First-principles data

Measurements on PdCo3N (Pm-3m) find an ordered moment of 1.2 μB (film, for Co, magnetometry).
Q: What does mBEEF give for antiperovskite PdCo3N?
A: The density of states within about 0.4 eV of the Fermi level is 0.592 states/eV per atom, the spin polarisation near the Fermi level is -73.31 % and the largest spin moment on one atom is 1.811 μB.

Task: estimate the r2SCAN result for silver at the palladium position (Ag_Pd) in PdLaP [P6_3/mmc] (1 in 8) (remark: doubtful).
Answer: density of states within about 0.4 eV of the Fermi level 0.501 states/eV per atom

Q: What does r2SCAN give for Al substituting for Ga in TiNb6Ga [Amm2] (1 in 4)?
A: The density of states within about 0.4 eV of the Fermi level is 1.004 states/eV per atom.

Task: estimate the r2SCAN+SOC result for the neutral boron interstitial (B_i) in Cu4PdNb [F-43m] (24-atom cell).
Answer: density of states within about 0.4 eV of the Fermi level 0.448 states/eV per atom

Q: What does r2SCAN+D3(BJ) give for a neutral tantalum interstitial (Ta_i) in TaHfSSe3 [P3m1] (24-atom cell)?
A: The density of states within about 0.4 eV of the Fermi level is 0.455 states/eV per atom.

Task: estimate the r2SCAN+SOC result for Hf7Nb12Mo2W7C21 [R3] (far pair).
Answer: density of states within about 0.4 eV of the Fermi level 0.292 states/eV per atom

Task: estimate the WC result for a neutral strontium vacancy (V_Sr) (12-fold site) in Ga2Au4Mg2Sr3 [P-3m1] (33-atom cell).
Answer: density of states within about 0.4 eV of the Fermi level 0.497 states/eV per atom

Task: estimate the HSE06 result for Ta [Im-3m].
Answer: density of states within about 0.4 eV of the Fermi level 1.095 states/eV per atom

Q: What does TM give for α-tin [Fd-3m]?
A: The density of states within about 0.4 eV of the Fermi level is 0.079 states/eV per atom.

Q: What does PBEsol give for indium at the scandium position (In_Sc) in scandium monotelluride [P6_3/mmc] (1 in 16)?
A: The density of states within about 0.4 eV of the Fermi level is 0.588 states/eV per atom.

Task: estimate the r2SCAN+rVV10 result for a neutral C vacancy (next to 1 Cr and 5 Ta) in Ta5CrC6 [P-1] (36-atom cell).
Answer: density of states within about 0.4 eV of the Fermi level 0.301 states/eV per atom, spin polarisation near the Fermi level 7.12 %, net spin moment of the cell 6.707 μB and largest spin moment on one atom 2.363 μB

Q: What does HISS give for Sc6As5Te [C2/m]?
A: The density of states within about 0.4 eV of the Fermi level is 0.163 states/eV per atom.